Computed values

Task: estimate the r²SCAN result for interstitial Mg in Sr3W2O9 [C2/c].
Answer: ΔV on adding one Mg atom 26.4 Å3 and change in the cell's net magnetic moment due to a single magnesium interstitial 1.81 Bohr magnetons

Task: estimate the r2SCAN+rVV10 result for Sb4Se3S3 [Pmc21].
Answer: volume 25.9 Å^3/atom

Q: What does r2SCAN+rVV10 give for Hg5Se4S [R3m, rhombohedral]?
A: The volume is 28.3 Å^3/atom.

Task: estimate the r²SCAN result for NaPt4Si4 [I422].
Answer: G-modulus 50 GPa and modulus of elasticity 134 GPa

Task: estimate the r²SCAN result for gamma-Mg17Al12.
Answer: density 2.15 g cm⁻³, energy above the lowest-energy combination of other phases 2 meV/atom, cohesive energy per atom 2.51 eV/atom and Fermi-level density of states 0.34 per eV per atom

Task: estimate the r²SCAN result for MgZr3N [Pm-3m, cubic].
Answer: density 5.62 g cm⁻³, energy above the lowest-energy combination of other phases 34 meV/atom, cohesive energy per atom 5.52 eV/atom and Fermi-level density of states 0.46 per eV per atom

Q: What does r²SCAN give for the (101) surface of Cu2Al2Se3S [C2]?
A: The surface energy σ is 0.55 J/m2.

Q: What does PBEsol give for a (111)-oriented surface of Zn3Bi4Sb2 [P-1, triclinic]?
A: The surface energy σ is 0.41 J/m2.

Task: estimate the r²SCAN result for FeCu2Al4 [I4/mmm, tetragonal].
Answer: compression modulus 120 GPa

Task: estimate the RPBE result for a (0001)-oriented surface of Ti6GaSi [P-6m2, hexagonal] (remark: on the Ti3Si side of (0001), next to Ti).
Answer: RPBE activation energy for N2* dissociation 0.97 eV and DFT-RPBE transition state energy for dissociative chemisorption of N2 -0.988 eV

Task: estimate the r²SCAN result for Ti2Cr2C3 [R-3m, rhombohedral] (spin-unpolarized).
Answer: enthalpy of formation -0.46 eV/atom

Task: estimate the an optimally tuned hybrid with spin-orbit coupling result for AgMg2AlSe4 [I-42m].
Answer: computed band-gap energy 3.74 eV

Q: What does r²SCAN give for beta-ZrSi [Cmcm]?
A: The G-modulus is 98 GPa and the modulus of elasticity is 242 GPa.

Task: estimate the G0W0@r2SCAN, with spin-orbit coupling where it matters, averaged at 300 K, over all directions result for Zn2OSe [I-42d, tetragonal] (start: r²SCAN, carriers: holes).
Answer: average hole effective mass (G0W0) 1.70 m₀

Task: estimate the HSE06 result for LaMoO4 [C2/c, monoclinic].
Answer: volume 13.7 Å^3/atom

Task: estimate the r2SCAN+rVV10 result for Sc10Tl3Sb3 [P-62m].
Answer: volume 23.1 Å^3/atom

Task: estimate the r²SCAN result for Ti5Si3C [P63/mcm].
Answer: enthalpy of formation -0.87 eV/atom

Task: estimate the r²SCAN result for a (10-13)-oriented surface of Zn2Ti3O8 [P6_3mc, hexagonal].
Answer: surface energy σ 1.00 J/m2

Task: estimate the r²SCAN result for a neutral O vacancy in LiCoMnO4 [Imma] (O-rich).
Answer: defect formation energy 3.81 eV

Task: estimate the r²SCAN result for a (210)-oriented surface of Y6Bi17NbO36 [P1, triclinic] (remark: perhaps lowered by a distortion).
Answer: surface energy σ 0.46 J/m2

Task: estimate the r2SCAN+rVV10 result for Hg4MnTe4Se [I-4, tetragonal].
Answer: enthalpy of formation -0.24 eV/atom

Task: estimate the HSE06 result for NaAsS2 [P2_1/c, monoclinic].
Answer: computed minimum direct energy gap 2.14 eV
Measurements on it find a band gap of 2.23 eV.

Task: estimate the G0W0 with spin-orbit coupling result for ZnIn2SnO6 [Ibca, orthorhombic].
Answer: computed band-gap energy 2.98 eV

Q: What does r2SCAN+rVV10 give for a (111)-oriented surface of monoclinic Ba2BiTaO6?
A: The ionization potential (IP) is 5.73 eV.